Simulation summary

With GGA-PBEsol, we obtain for BeZnGe2N4 (space group Ama2) (remark: doubtful: it relaxed to a cell whose proportions differ from the given one's by over 8%) a volume of 10.4 Å³/atom.
With r²SCAN, we obtain for fcc Ir (space group Fm-3m) (-1.5% biaxial strain in the (110) plane) a volume of 14.0 Å³/atom. When unstrained Ir (Fm-3m) is measured, the volume is 14.15 Å³/atom (diffraction).
Calculations on CaH2Te2 (space group P-3m1) with rVV10 yield a volume of 27.2 Å³/atom.
Calculations on Sc3CoCd (space group P63/mmc) with MACE-MPA-0 (machine-learned potential) yield a volume of 21.1 Å³/atom.